r²SCAN run on strontium (Sr) (Fm-3m) finished: V/N = 56.7 Å^3/atom; vs measured: volume = 56.32 Å³/atom (diffraction)
PET-OMAD-S (machine-learned potential) run on SrSn (Cmcm) finished: V/N = 33.5 Å^3/atom; vs measured: volume = 34.25 Å³/atom (diffraction)
GGA-PBE run on wurtzite zinc sulfide, under uniaxial strain of +0.8% in the [0001] direction finished: V/N = 20.3 Å^3/atom; vs measured: unstrained ZnS (P63mc): volume = 19.81 Å³/atom (diffraction)
DFT-LDA run on Heusler ScPd2Sn finished: V/N = 16.6 Å^3/atom; vs measured: volume = 17.19 Å³/atom (diffraction)
LAK run on calcium nitride chloride (Ca2NCl) (R-3m) finished: V/N = 19.2 Å^3/atom
AM05 run on YSeH (P-6m2) finished: V/N = 16.2 Å^3/atom
r²SCAN run on GaAl2PAs2 (P3m1) finished: V/N = 22.1 Å^3/atom
GGA-PBEsol run on beryllium (Be) (P6_3/mmc) finished: V/N = 7.9 Å^3/atom; vs measured: volume = 8.11 Å³/atom (diffraction)
RPBE run on TaRhRu2 (P4/mmm) finished: V/N = 15.0 Å^3/atom
WC run on beta-Sn (I41/amd), +2.4% biaxial strain in the (001) plane finished: V/N = 28.3 Å^3/atom; vs measured: unstrained Sn (I41/amd): volume = 27.05 Å³/atom (diffraction)
GGA-PBEsol run on antiperovskite Sc3InC finished: V/N = 18.3 Å^3/atom
rSCAN run on SiGe (P-3m1), +3.6% uniaxial strain along [0001] finished: V/N = 22.0 Å^3/atom
GFN1-xTB (tight binding) run on B2NAs (P-4m2), under 6 GPa finished: V/N = 9.3 Å^3/atom
r²SCAN run on SnSi3 (Fmm2) finished: V/N = 24.7 Å^3/atom
PET-OMAD-S (machine-learned potential) run on Li4Cl3F (Pm-3m) finished: V/N = 14.6 Å^3/atom
EAM (force field) run on TiAgCuAl (P4mm) finished: V/N = 16.1 Å^3/atom